Simulation summary

With HSE06, we obtain for KNbO2 in R-3m a calculated electronic band gap of 2.02 eV.

Calculations on HoAuGe in P63mc with PBE yield a volume of 20.9 Å³ per atom. When HoAuGe (P63mc) is measured, the volume is 20.22 Å³/atom (diffraction).

Calculations on Na2CuFeO4 in C2/m with PBE+U yield a volume of 10.8 Å³ per atom.

Calculations on ordered BaSb0.5As0.5 in P212121 with r2SCAN+rVV10 yield an E_form of -1.24 eV per atom.

Calculations on NbVCl4F2 in C2/m with r2SCAN+U yield an E_form of -2.13 eV per atom.

With HSE06, we obtain for BaReO3N in P41 an E_form of -1.82 eV per atom.

Calculations on ZnHfNb2O8 in P2 with r2SCAN yield a ρ of 6.66 g/cc, an E_hull (compound itself excluded from the hull) of 12 meV/atom and a cohesive energy E_c of 6.54 eV per atom.

Calculations on YRh3B2 in P6/mmm with r2SCAN yield a ρ of 8.87 g/cc, an E_hull (compound itself excluded from the hull) of -1 meV/atom, a cohesive energy E_c of 6.24 eV per atom and a Fermi-level density of states of 0.37 per eV per atom.